Calculated properties

We ran PBEsol on Hg2 Pb3 S3 Se2 (No. 44) and found that its average volume per atom is 24.5 Å³ per atom.

When Cr2 Ir1 O8 P1 (No. 65) is calculated with MACE-MPA-0 (machine-learned potential) (remark: without LO-TO splitting), the ω_max(Γ) is 817 cm⁻¹.

When TiSn2 (Fddd) (on the lattice of MoSn2) is calculated with PBEsol, the θD from elastic constants is 291.5 K.

When Ag1 B1 C4 N3 P1 (No. 160) (-2.4% [11-20] uniaxial strain) is calculated with PBEsol+D3, the calculated minimum direct band gap is 3.987 eV.

We ran r2SCAN-L on Mo2 S8 Sn1 Zr1 (No. 10) (4 GPa) and found that its calculated band gap is 0.00 eV.

When Cs4Ca4AsPSb2 (Aem2) is calculated with r2SCAN, the formation energy from the elements is -1.01 eV atom⁻¹.

We ran HSE06+D3(BJ) on C6H12CuN2O8 (No. 2) and found that its formation energy from the elements is -0.59 eV atom⁻¹.

When HfS3 (P21/m) (+3% uniaxial strain along [100], other dimensions held) is calculated with GLLB-SC, the calculated minimum direct band gap is 2.071 eV. Experimentally, HfS3 (monoclinic ZrSe3-type, P21/m) has a smallest direct gap of 2.3 eV (nanostructure, UV-vis-NIR absorption).

When Al1 H6 Lu1 (No. 166) is calculated with PBEsol, the calculated band gap is 1.73 eV.

We ran r2SCAN on Ni13 Pd2 (No. 2) (cell parameters taken from Pd2Cu13) and found that its DOS within ~0.4 eV of EF is 1.196 states/eV per atom, its spin polarization near EF is -76.21 % and its largest atomic spin magnetic moment is 0.883 Bohr magnetons.

When Sc4 Se1 Te7 Tl4 (No. 160) is calculated with LDA (remark: doubtful: it includes the strain energy of another functional's geometry), the formation energy from the elements is -0.92 eV atom⁻¹.

We ran mBJ on Cs1 I2 K1 O6 (No. 6) and found that its strong-absorption onset (α = 10 μm⁻¹) is 4.573 eV, its R(589 nm) is 7.899 %, its real part of the complex refractive index at 589 nm is 1.782, its imaginary refractive index (589 nm) is 0.000, its real part of the complex refractive index at 193 nm is 1.731 and its imaginary refractive index (193 nm) is 0.572.

When S2 Sn1 (No. 166) (1 GPa) is calculated with HSE06+D3(BJ), the calculated band gap is 2.16 eV. As measured, S2 Sn1 (P-3m1) has a band gap of 2.28 eV (single crystal, p-type, halogen-free vapor transport, 5% excess sulfur).

We ran HSE06 on Fe1 P1 Se1 (No. 71) and found that its total magnetic moment per atom is 0.91 Bohr magnetons per atom.

When Ba2 O6 Y1 Zr1 (No. 12) (20 GPa) is calculated with OFR2, the calculated band gap is 0.00 eV.

When Cl4 F1 K2 Ti1 (No. 123) is calculated with PBEsol, the DOS within ~0.2 eV of EF is 0.605 states/eV per atom, the spin polarization near EF is 100 % and the largest atomic spin magnetic moment is 0.772 Bohr magnetons.